{"formula": "KBaHfNbO6", "sg": "F-43m", "xc": "r2SCAN", "ρ_calc [g/cm^3]": 6.620, "average nearest-neighbor distance ⟨d_NN⟩ [Å]": 2.188, "unit cell dimension a [Å]": 8.171, "mean distance d_avg of the 6 nearest atoms from the Hf site [Å]": 2.084}
{"formula": "IrCu₃", "sg": "C2/m", "xc": "PBEsol", "ρ_calc [g/cm^3]": 13.01, "average nearest-neighbor distance ⟨d_NN⟩ [Å]": 2.561, "unit cell dimension a [Å]": 8.613, "cell parameter along the b axis [Å]": 2.605, "unit-cell edge length c [Å]": 4.445, "β (conventional cell) [deg]": 101.6}
{"formula": "Cu₂AlSe₂", "sg": "I4/mmm", "xc": "PBEsol", "ρ_calc [g/cm^3]": 6.022, "average nearest-neighbor distance ⟨d_NN⟩ [Å]": 2.588, "unit cell dimension a [Å]": 3.590, "unit-cell edge length c [Å]": 13.36, "mean distance d_avg of the 8 nearest atoms from the Al site [Å]": 3.014}
{"formula": "CaBr₂", "sg": "P3̄m1", "xc": "PBE+D3(BJ)", "ρ_calc [g/cm^3]": 3.458, "average nearest-neighbor distance ⟨d_NN⟩ [Å]": 2.897, "unit cell dimension a [Å]": 4.218, "unit-cell edge length c [Å]": 6.231, "shortest interatomic distance involving Ca [Å]": 2.897, "observed": "CaBr2 (rhombic, Pnnm): density = 3.38 g/cm³"}
{"formula": "ErNbC₂", "sg": "R3̄m", "xc": "PBEsol", "ρ_calc [g/cm^3]": 9.469, "average nearest-neighbor distance ⟨d_NN⟩ [Å]": 2.281, "unit cell dimension a [Å]": 3.240, "mean distance d_avg of the 6 nearest atoms from the Er site [Å]": 2.404}
{"formula": "NiSnNb₂O₈", "sg": "C2/m", "xc": "PBE", "ρ_calc [g/cm^3]": 4.843, "average nearest-neighbor distance ⟨d_NN⟩ [Å]": 1.881, "unit cell dimension a [Å]": 8.902, "cell parameter along the b axis [Å]": 5.922, "unit-cell edge length c [Å]": 6.393, "β (conventional cell) [deg]": 91.56}
{"formula": "CoPtNi₆", "sg": "P4/mmm", "xc": "PBEsol", "ρ_calc [g/cm^3]": 11.39, "average nearest-neighbor distance ⟨d_NN⟩ [Å]": 2.455, "unit cell dimension a [Å]": 3.542, "unit-cell edge length c [Å]": 7.041, "mean distance d_avg of the 12 nearest atoms from the Co site [Å]": 2.460}
{"formula": "ZrNbCN", "sg": "Pmm2", "xc": "PBE", "ρ_calc [g/cm^3]": 7.193, "average nearest-neighbor distance ⟨d_NN⟩ [Å]": 2.259, "unit cell dimension a [Å]": 2.891, "cell parameter along the b axis [Å]": 3.110, "unit-cell edge length c [Å]": 5.396, "mean distance d_avg of the 6 nearest atoms from the Zr site [Å]": 2.353}
{"formula": "NiCoB2", "sg": "I-4m2", "xc": "PBE", "ρ_calc [g/cm^3]": 7.258, "average nearest-neighbor distance ⟨d_NN⟩ [Å]": 1.935, "unit cell dimension a [Å]": 2.973, "unit-cell edge length c [Å]": 14.41, "mean distance d_avg of the 7 nearest atoms from the Ni site [Å]": 2.177}
{"formula": "Ba₂SrHf₃O₉", "sg": "Pmm2", "xc": "PBEsol", "ρ_calc [g/cm^3]": 8.125, "average nearest-neighbor distance ⟨d_NN⟩ [Å]": 2.229, "unit cell dimension a [Å]": 4.140, "cell parameter along the b axis [Å]": 12.42, "unit-cell edge length c [Å]": 4.141, "mean distance d_avg of the 6 nearest atoms from the Hf site [Å]": 2.070}
{"formula": "GeBi₂SeTe₃", "sg": "Imm2", "xc": "PBEsol", "ρ_calc [g/cm^3]": 7.132, "average nearest-neighbor distance ⟨d_NN⟩ [Å]": 2.831, "unit cell dimension a [Å]": 6.000, "cell parameter along the b axis [Å]": 6.125, "unit-cell edge length c [Å]": 12.07, "mean distance d_avg of the 6 nearest atoms from the Bi site [Å]": 3.075}
{"formula": "NiPdAs", "sg": "P6̄2m", "xc": "PBE", "ρ_calc [g/cm^3]": 9.301, "average nearest-neighbor distance ⟨d_NN⟩ [Å]": 2.519, "unit cell dimension a [Å]": 7.027, "unit-cell edge length c [Å]": 3.006, "mean distance d_avg of the 11 nearest atoms from the Ni site [Å]": 2.743, "observed": "NiPdAs (majakite): density = 10.42 g/cm³ (X-ray density)"}
{"formula": "Ga₅AlN₃Sb₃", "sg": "R3", "xc": "PBEsol", "ρ_calc [g/cm^3]": 5.816, "average nearest-neighbor distance ⟨d_NN⟩ [Å]": 2.136, "unit cell dimension a [Å]": 6.216, "unit-cell edge length c [Å]": 20.04, "mean distance d_avg of the 4 nearest atoms from the N site [Å]": 2.069}
{"formula": "AsAl₂BN₄", "sg": "Cm", "xc": "PBE+D3(BJ)", "ρ_calc [g/cm^3]": 4.306, "average nearest-neighbor distance ⟨d_NN⟩ [Å]": 1.762, "unit cell dimension a [Å]": 10.91, "cell parameter along the b axis [Å]": 2.841, "unit-cell edge length c [Å]": 4.885, "β (conventional cell) [deg]": 94.84}
{"formula": "CsGeI₃", "sg": "P2₁/m", "xc": "PBE", "ρ_calc [g/cm^3]": 3.945, "average nearest-neighbor distance ⟨d_NN⟩ [Å]": 3.013, "unit cell dimension a [Å]": 7.214, "cell parameter along the b axis [Å]": 8.457, "unit-cell edge length c [Å]": 8.598, "β (conventional cell) [deg]": 109.8}
{"formula": "Ru2CoCuAl2", "sg": "P4/mmm", "xc": "PBE", "ρ_calc [g/cm^3]": 8.195, "average nearest-neighbor distance ⟨d_NN⟩ [Å]": 2.538, "unit cell dimension a [Å]": 2.931, "unit-cell edge length c [Å]": 8.932, "mean distance d_avg of the 8 nearest atoms from the Co site [Å]": 2.504}
{"formula": "TaHfN", "sg": "P31m", "xc": "r2SCAN", "ρ_calc [g/cm^3]": 14.63, "average nearest-neighbor distance ⟨d_NN⟩ [Å]": 2.191, "unit cell dimension a [Å]": 5.422, "unit-cell edge length c [Å]": 4.995, "mean distance d_avg of the 3 nearest atoms from the Hf site [Å]": 2.218}
{"formula": "CaAlSiH", "sg": "P3m1", "xc": "rVV10", "ρ_calc [g/cm^3]": 2.267, "average nearest-neighbor distance ⟨d_NN⟩ [Å]": 2.091, "unit cell dimension a [Å]": 4.134, "unit-cell edge length c [Å]": 4.758, "mean distance d_avg of the 3 nearest atoms from the Ca site [Å]": 2.426, "observed": "a = 4.133, c = 4.761 Å (powder)"}
{"formula": "ZrSnS₂Se₂", "sg": "P3m1", "xc": "PBE+D3(BJ)", "ρ_calc [g/cm^3]": 5.057, "average nearest-neighbor distance ⟨d_NN⟩ [Å]": 2.615, "unit cell dimension a [Å]": 3.713, "unit-cell edge length c [Å]": 11.88, "mean distance d_avg of the 6 nearest atoms from the Zr site [Å]": 2.625}
{"formula": "cubic perovskite RbZnF₃", "xc": "r2SCAN", "ρ_calc [g/cm^3]": 4.982, "average nearest-neighbor distance ⟨d_NN⟩ [Å]": 2.224, "unit cell dimension a [Å]": 4.107, "mean distance d_avg of the 6 nearest atoms from the Zn site [Å]": 2.054, "observed": "a = 4.11 Å (cubic perovskite, low-temperature phase)"}
{"formula": "In3Al2N4Sb", "sg": "Cm", "xc": "PBEsol", "ρ_calc [g/cm^3]": 5.955, "average nearest-neighbor distance ⟨d_NN⟩ [Å]": 2.073, "unit cell dimension a [Å]": 18.36, "cell parameter along the b axis [Å]": 3.492, "unit-cell edge length c [Å]": 5.179, "β (conventional cell) [deg]": 104.6}
{"formula": "pyrite-type PtSb2", "sg": "Pa-3", "xc": "PBE", "ρ_calc [g/cm^3]": 10.37, "average nearest-neighbor distance ⟨d_NN⟩ [Å]": 2.715, "unit cell dimension a [Å]": 6.550, "mean distance d_avg of the 6 nearest atoms from the Pt site [Å]": 2.715, "observed": "density = 10.964 g/cm³ (300 K), a = 6.44 Å (pyrite type)"}
{"formula": "Mo₃CoPt₂Si₃", "sg": "P3m1", "xc": "PBE", "ρ_calc [g/cm^3]": 9.416, "average nearest-neighbor distance ⟨d_NN⟩ [Å]": 2.467, "unit cell dimension a [Å]": 3.938, "unit-cell edge length c [Å]": 10.78, "mean distance d_avg of the 8 nearest atoms from the Co site [Å]": 2.400}
{"formula": "fcc Co", "case": "spins alternating (001) planes", "xc": "PBEsol", "ρ_calc [g/cm^3]": 9.948, "average nearest-neighbor distance ⟨d_NN⟩ [Å]": 2.405, "observed": "Co (fcc, Fm-3m): density = 8.8 g/cm³ (298 K)"}
{"formula": "D022 NbAl3", "sg": "I4/mmm", "xc": "PBEsol", "ρ_calc [g/cm^3]": 4.619, "average nearest-neighbor distance ⟨d_NN⟩ [Å]": 2.702, "unit cell dimension a [Å]": 3.821, "unit-cell edge length c [Å]": 8.564, "mean distance d_avg of the 12 nearest atoms from the Nb site [Å]": 2.813, "observed": "a = 3.845, c = 8.601 Å (diffraction); NbAl3 (DO22, I4/mmm): density = 4.5 g/cm³ (approximate)"}
{"formula": "rock-salt HfN", "sg": "Fm-3m", "xc": "PBEsol", "ρ_calc [g/cm^3]": 14.02, "average nearest-neighbor distance ⟨d_NN⟩ [Å]": 2.251, "unit cell dimension a [Å]": 4.502, "mean distance d_avg of the 6 nearest atoms from the Hf site [Å]": 2.251, "observed": "density = 14 g/cm³ (theoretical density), a = 4.527 Å (powder X-ray diffraction)"}
{"formula": "Sn₄SSe₃", "sg": "P1̄", "xc": "rVV10", "remark": "doubtful: the k-mesh, or the interpolation on it, may be too coarse", "ρ_calc [g/cm^3]": 5.561, "average nearest-neighbor distance ⟨d_NN⟩ [Å]": 2.944, "unit cell dimension a [Å]": 6.026, "cell parameter along the b axis [Å]": 6.026, "unit-cell edge length c [Å]": 12.94}
{"formula": "CSi₇", "sg": "Pm", "xc": "PBE", "ρ_calc [g/cm^3]": 2.469, "average nearest-neighbor distance ⟨d_NN⟩ [Å]": 2.145, "unit cell dimension a [Å]": 6.058, "cell parameter along the b axis [Å]": 3.640, "unit-cell edge length c [Å]": 6.364, "β (conventional cell) [deg]": 90.43}
{"formula": "MgCdSSe", "sg": "R3m", "xc": "PBEsol", "ρ_calc [g/cm^3]": 5.165, "average nearest-neighbor distance ⟨d_NN⟩ [Å]": 2.677, "unit cell dimension a [Å]": 3.836, "unit-cell edge length c [Å]": 18.75, "mean distance d_avg of the 6 nearest atoms from the Cd site [Å]": 2.745}
{"formula": "SnSi₃", "sg": "P4̄m2", "xc": "PBE", "ρ_calc [g/cm^3]": 3.527, "average nearest-neighbor distance ⟨d_NN⟩ [Å]": 2.455, "unit cell dimension a [Å]": 4.062, "unit-cell edge length c [Å]": 5.791, "mean distance d_avg of the 4 nearest atoms from the Sn site [Å]": 2.582}
{"formula": "LaAlPAs", "sg": "Pmm2", "xc": "PBEsol", "ρ_calc [g/cm^3]": 4.036, "average nearest-neighbor distance ⟨d_NN⟩ [Å]": 2.607, "unit cell dimension a [Å]": 4.153, "cell parameter along the b axis [Å]": 4.182, "unit-cell edge length c [Å]": 19.32, "mean distance d_avg of the 4 nearest atoms from the La site [Å]": 2.855}
{"formula": "TiSi₃O₈", "sg": "Cmmm", "xc": "PBEsol", "ρ_calc [g/cm^3]": 4.250, "average nearest-neighbor distance ⟨d_NN⟩ [Å]": 1.792, "unit cell dimension a [Å]": 6.025, "cell parameter along the b axis [Å]": 6.121, "unit-cell edge length c [Å]": 5.511, "mean distance d_avg of the 6 nearest atoms from the Ti site [Å]": 1.919}